| Crystal | Space group | Method | Volume [Å³/atom] | observed |
|---|---|---|---|---|
| KHgScCl6 | P-31c, #163 | r2SCAN+rVV10 | 28 | - |
| Cs2K4Cu2O5 | C2 | r2SCAN+U | 21 | - |
| SrMgI4 | P2/m, #10 | r2SCAN+rVV10 | 40 | - |
| CaY2F8 | C2/m | r2SCAN meta-GGA | 13 | - |
| Cu3Au2Al | Cmmm, #65 | r2SCAN meta-GGA | 14 | - |
| Pd4CuIn3 | P4/mmm, #123 | r2SCAN meta-GGA | 16 | - |
| BiNiPoO6 | P-31c | r2SCAN+U | 13 | - |
| Ba2InTeS5 | Cmc21, #36 | r2SCAN+rVV10 | 27 | - |
| FePtO4 | I41md, #109 | r2SCAN+U | 11 | - |
| Zn4NiSe5 | P1, #1 | r2SCAN meta-GGA | 22 | - |
| K3LiPd2O6 | C2/m, #12 | r2SCAN meta-GGA | 12 | - |
| ordered In0.75Ga0.25Bi | P-43m, #215 | r2SCAN+rVV10 | 32 | - |
| K2Pd3Ag | R-3m, #166 | r2SCAN meta-GGA | 21 | - |
| ZrNiC | P-62m, #189 | r2SCAN meta-GGA | 11 | - |
| MgMnSnO4 | Imma | r2SCAN+U | 12 | - |
| La3Ag9Al2 | Immm, #71 | r2SCAN meta-GGA | 22 | - |
| Ba5Ga5Sn | P-6m2 | r2SCAN meta-GGA | 31 | - |
| Y2ScCu | P4mm, #99 | r2SCAN meta-GGA | 25 | - |
| Zr5PtZn4 | P4/mmm, #123 | r2SCAN meta-GGA | 18 | - |
| BiCu2O4 | I41/a, #88 | r2SCAN meta-GGA | 12 | - |
| SrIn3 | Pmmn, #59 | r2SCAN meta-GGA | 29 | - |
| Sc2FeCu | P4/mmm, #123 | r2SCAN meta-GGA | 17 | - |
| Sr2Pd2In | Immm, #71 | r2SCAN meta-GGA | 26 | Sr2Pd2In (C2/c): volume 25.54 Å³/atom (diffraction) |
| BaPd2Sb2 | P21/m | r2SCAN+rVV10 | 24 | - |